Computed values

crystal; space group; case; functional; remark; result; expt.
Cr4Cd2CAs; P-3m1, no. 164; -; r²SCAN; "not the ground state; doubtful"; volume 13 Å³/atom; -
MoCr2InB4; Pmmm; -; RPA@r²SCAN; -; energy of formation -0.2 eV/atom; -
Y2CBrCl; P1, no. 1; -; r²SCAN+D3(BJ); -; computed band gap 1.2 eV; -
Sc2GeSe; Cmcm, no. 63; -; r²SCAN; -; volume 20 Å³/atom; -
Cs3RbBr4; Im-3m, no. 229; on the lattice of Cs3RbCl4; PBEsol; -; "lowest optical phonon at the zone centre (negative if imaginary) 50.06 cm⁻¹; mean electronic relative permittivity 3.426; long-wavelength refractive index (mean over directions) 1.851; birefringence (extraordinary less ordinary index) 0.000"; -
MnCo2B4; Immm; spins parallel; r²SCAN; doubtful; volume 8 Å³/atom; -
Mg2Fe10As3P; C2, no. 5; -; PBEsol; -; net moment 1.0 μB/atom; -
MgNi6As4; P-6m2, no. 187; -; HSE06; -; computed band gap 0.0 eV; -
HfTi3O8; R-3m, no. 166; -; DSH; -; computed band gap 3.5 eV; -
Sr3Zn2P4; C2/m, no. 12; -; PBEsol; without LO-TO splitting; top optical phonon 417 cm-1; -
B20 MnSi; P213; -; PBEsol; -; volume 11 Å³/atom; volume 11.84 Å³/atom (diffraction)
CrGa12; Im-3, no. 204; -; HSE12s; -; density of states within about 0.4 eV of the Fermi level 0.282 states/eV per atom; -
In3AlNAs3; P3m1, no. 156; +2.4% biaxial strain in the (0001) plane; PET-OMat-S (machine-learned potential); -; volume 25 Å³/atom; -
HfTa3Nb3C7; R3m; at 2.5 GPa; r²SCAN; -; "lattice constant a 3.171 Å; lattice constant c 54.36 Å; density 11.41 g/cm³; mean distance to the nearest neighbour 2.231 Å; shortest distance from Ta to its first shell of neighbours 2.216 Å; longest distance from Ta to its first shell of neighbours 2.242 Å"; -
C6H5ClN2O2; Pc; at 0.5 GPa; rVV10; -; "lattice constant a 10.99 Å; lattice constant b 3.611 Å; lattice constant c 16.73 Å; density 1.742 g/cm³; mean distance to the nearest neighbour 1.203 Å; shortest distance from O to its first shell of neighbours 1.256 Å"; C6H5ClN2O2 (Pc): a = 11.272, b = 3.802, c = 17.016 Å (single crystal, 293 K, single-crystal diffraction, on the paper's own axes)
AlB2-type PuB2; P6/mmm; +2% uniaxial strain along [0001]; HSE06; not the ground state; "density of states within about 0.2 eV of the Fermi level 0.471 states/eV per atom; spin polarisation near the Fermi level 19.66 %; largest spin moment on one atom 4.372 μB"; -